Simulation summary

compound; space group; case; theory; remark; result; measured
rhodium lithium silicide (Rh₂LiSi₂); P4/mbm, No. 127; on the lattice of Rh2PdSi2; r2SCAN+rVV10; -; average DOS within approximately ±0.2 eV of the Fermi level 0.215 states/eV per atom; -
SrB₂SiO₆; R3̄, No. 148; -; optB86b-vdW; -; computed energy band gap 5.55 eV; -
Sc4B2SbTe; P-6m2; -; vdW-DF2; -; volume per atom 21.0 Å3/atom; -
Li₆SbAs; P3̄m1, No. 164; 2 + 2 superlattice; PET-OMAD-S (machine-learned potential); -; heat of formation -0.67 eV/atom; -
TiF; R-3m; +2% biaxial strain in the (0001) plane, other dimensions held; HSE06+D3(BJ); doubtful: the average over energy may be far from the value at the Fermi level itself, and can even change the other way; "average DOS within approximately ±0.2 eV of the Fermi level 0.151 states/eV per atom; mean Fermi speed 1.263 10⁵ m/s"; -
Al4NP3; P-4m2; -; GFN1-xTB (tight binding); without LO-TO splitting; highest Γ-point phonon frequency 437 1/cm; -
intermetallic Mn₃Sn; P4mm, No. 99; -; WC; -; magnetic moment per atom 0.00 μB per atom; -
BaLa2O2; I4/mmm; -; DFT-HSE06; -; incompressibility 28 GPa; -
K₂Ag₂SeTe; P6̄m2, No. 187; -; PET-OMAD-S (machine-learned potential); -; "isotropic shear modulus μ (Hill approximation) 14.84 GPa; VRH Young's modulus 37.51 GPa; C11 77.67 GPa; C12 37.58 GPa; C13 11.99 GPa; C33 21.15 GPa"; -
magnesium zinc oxide (MgZnO₂); I4₁/amd, No. 141; -; vdW-DF3-opt1; -; computed energy band gap 1.89 eV; Mg0.5Zn0.5O (alloy): band gap = 4.5 eV (film)
BaCaCd2Ag2; P-3m1; -; DFT-PBEsol; -; "C33 42.72 GPa; C44 12.37 GPa; free-carrier plasma energy averaged over all directions 4.317 eV; intraband plasma energy for polarisation parallel to the basal plane 4.847 eV; (ρλ)_avg over directions 15.76 10⁻¹⁶ Ω m²; basal-plane ρλ 13.04 10⁻¹⁶ Ω m²"; -
ZnSiAs₂ (zinc silicon diarsenide); Pna2₁, No. 33; -; vdW-DF2; -; heat of formation -0.17 eV/atom; ZnSiAs2 (I-42d): formation enthalpy = -92.9 kJ/mol
SrO₂ (strontium dioxide); Cmcm, No. 63; -; WC; -; computed lowest direct band-gap energy E_dir 3.002 eV; -
intermetallic ZrTa₅Pd₂Zn₄; I4/mmm, No. 139; -; DFT-r2SCAN; -; volume per atom 16.5 Å3/atom; -
Al₂TeSe₄; I4/m, No. 87; -3% uniaxial strain along [110], other dimensions held; DFT-r2SCAN; -; "strain energy per atom 3.037 meV per atom; stress along the uniaxial loading direction (positive for tension) -1.276 GPa"; -
barium chromium nickel arsenide (BaCrNiAs₂); I4̄m2, No. 119; +3.6% biaxial strain in the (100) plane, other dimensions held; DFT-r2SCAN; doubtful; "average DOS within approximately ±0.2 eV of the Fermi level 0.402 states/eV per atom; degree of spin polarisation around E_F 97.15 %; largest on-site spin moment 3.011 μB; strain energy per atom 24.73 meV per atom; average in-plane stress (tensile positive) 4.793 GPa"; -
Sr2CoIrIn4; Amm2; -; DFT (LDA); -; volume per atom 22.0 Å3/atom; -
Ag2CdSiSe4; I-42m; -; DFT (LDA); -; electron band mass 0.06 m_e; -
zirconium cobalt germanide (ZrCo₂Ge); Immm, No. 71; -; DFT-r2SCAN; -; "mass density 8.509 g/cm3; mean nearest-neighbor separation 2.612 Å; mean separation ⟨d⟩ between zirconium and its 8 closest neighbors 2.614 Å"; -
CdGe₂I₆; C2/m, No. 12; -; r2SCAN+rVV10; without LO-TO splitting; highest Γ-point phonon frequency 169 1/cm; -
CdZn4STe4; I-4; -; DFT-HSE06; -; computed lowest direct band-gap energy E_dir 2.034 eV; -
Zr3Al; Pmmn; -; r2SCAN+D3(BJ); -; volume per atom 20.9 Å3/atom; Zr3Al (Pm-3m): volume = 21.18 Å³/atom (diffraction)
ilmenite-type ZnSiO3; R-3; -; DFT-HSE06; -; lowest zone-center optical phonon frequency (negative if imaginary) 144.9 1/cm; -
YAsTe; P4/nmm, No. 129; at 3 GPa; DFT-HSE06; -; volume per atom 23.9 Å3/atom; -
intermetallic Nb₃ZnPt₄; I4/mmm, No. 139; -; DFT-PBEsol; -; incompressibility 241 GPa; -
manganese magnesium selenide (MnMg₃Se₄); P4̄2m, No. 111; -; DFT-HSE06; -; computed energy band gap 3.36 eV; -
Sr3P2; C2/m; -; DFT-PBEsol; -; "average electronic part of the relative permittivity 7.043; n_∞ (orientational average) 2.654"; -
intermetallic Ba₂Cu; Amm2, No. 38; -; HISS; -; "average DOS within approximately ±0.2 eV of the Fermi level 0.729 states/eV per atom; mean Fermi speed 4.319 10⁵ m/s"; -
ferroelectric lithium metaniobate; -; +2% biaxial strain in the (0001) plane; BLYP; -; "strain energy per atom 5.282 meV per atom; average in-plane stress (tensile positive) 3.680 GPa"; -
magnesium iron oxide (MgFeO₂); P4/mmm, No. 123; -; DFT-r2SCAN; doubtful: the run may have ended in a false, metastable or unconverged electronic or spin state; magnetic moment per atom 1.00 μB per atom; -
BC8 elemental silicon; -; +1% biaxial strain in the (111) plane; vdW-DF2; -; computed energy band gap 0.00 eV; unstrained Si (BC8, Ia-3): band gap = 0.03 eV (direct)
CdHgSSe; Pmm2, No. 25; -; evGW@r2SCAN; -; computed energy band gap 0.64 eV; -